Computed values

Q: What does LDA give for GeLiZn in P6₃mc?
A: The volume per atom is 15.2 Å³ per atom.
Experimentally, GeLiZn (P-6m2) has a volume of 16.49 Å³/atom (diffraction).

Q: What does PBEsol give for rock-salt InN in Fm-3m?
A: The K0 is 180 GPa.
Experiment gives it a bulk modulus of 170 GPa.

Q: What does AM05 give for B2 MgY in Pm-3m (+1.6% [110] uniaxial strain)?
A: The volume per atom is 26.9 Å³ per atom.
Measurements on unstrained MgY (Pm-3m) find a volume of 27.37 Å³/atom (diffraction).

Q: What does r2SCAN give for Al₂CNZr₄ in P-3m1?
A: The enthalpy of formation is -0.99 eV/atom.